LDA gives LaAgCuGa3 (P-6m2) (remark: doubtful: it includes the strain energy of another functional's geometry) an E_form of -0.39 eV atom⁻¹.
PBEsol+DMFT gives Co2Ir (P-6m2) (remark: not the ground state) a maximum long-time d-shell magnetic moment in the paramagnetic phase of 0.843 μ_B, a max. instantaneous d moment of 1.643 μ_B and a quasiparticle mass renormalization of 2.049.
As measured, Zr2Ni (I4/mcm) has a volume of 18.47 Å³/atom (diffraction). PET-OMat-S (machine-learned potential) predicts that C16 Zr₂Ni (#140) has a volume of 18.5 Å^3/atom.
r²SCAN predicts that Ga₂AlP₂Bi (#119) has a density of 5.109 g/cm3, a nearest-neighbor distance averaged over all atoms of 2.450 Å, a length of lattice vector a of 4.063 Å, a cell length c of 17.23 Å and a Bi-site bond length averaged over the 4 nearest neighbours of 2.655 Å.
PET-OMat-S (machine-learned potential) gives Mg₃CdHg₂Se₂Te₄ (#1) an E_form of -0.64 eV atom⁻¹.
Experiment gives BaCu2S2 (phase not stated) a band gap of 2.3 eV. LC-ωPBE predicts that BaCu₂S₂ (#141) has a calculated Eg of 7.35 eV.
DSH+SOC predicts that BeCdGe₂As₄ (#82) (uniaxially strained by +2% along [001]) has a calculated direct band gap of 0.927 eV.
Measurements on unstrained TiCo2 (Fd-3m) find a volume of 12.55 Å³/atom (diffraction). MEAM (force field) predicts that C15 TiCo₂ (+1% equibiaxial strain in (110)) has a volume of 12.3 Å^3/atom.
MACE-MPA-0 (machine-learned potential) predicts that Tl₂PdCl₃Br (#38) (uniaxially strained by -1.6% along [001]) has a ΔE vs. the undeformed cell of 0.339 meV atom⁻¹ and a σ (uniaxial, tension positive) of -0.193 GPa.
HSEsol predicts that LuSbBr6 (C2) has a calculated direct band gap of 3.904 eV.
rVV10 predicts that H₂HgNCl (#51) (+1% [010] uniaxial strain, lateral dimensions fixed) (remark: without LO-TO splitting) has a highest optical phonon frequency at Γ of 3237 cm^-1.
SevenNet-0 (machine-learned potential) gives CaZn₃O₄ (#38) a Voigt–Reuss–Hill shear modulus of 22.79 GPa, an E_Hill of 63.64 GPa, a Poisson's ratio (Hill) of 0.396, a polycrystalline P-wave velocity of 5.508 km s⁻¹, an aggregate shear-wave velocity VS of 2.282 km s⁻¹ and a θD^el of 317.2 K.
HSE06 predicts that TaNb₃AsBi₃ (#25) (uniaxially strained by +1.2% along [010]) has a calculated Eg of 0.00 eV.
r²SCAN predicts that AgCuIn (I4mm) (remark: doubtful: it relaxed to a cell whose proportions differ from the given one's by over 8%) has a mean density of states in a window of roughly ±0.2 eV centred on EF of 0.225 states/eV per atom and an average electron speed at the Fermi level of 13.35 10⁵ m/s.
PBEsol gives ordered Cd₀.₅Hg₀.₅Se (#115) a volume of 28.6 Å^3/atom.
r²SCAN-L predicts that BaCuAs (#187) has an E_form of -0.87 eV atom⁻¹.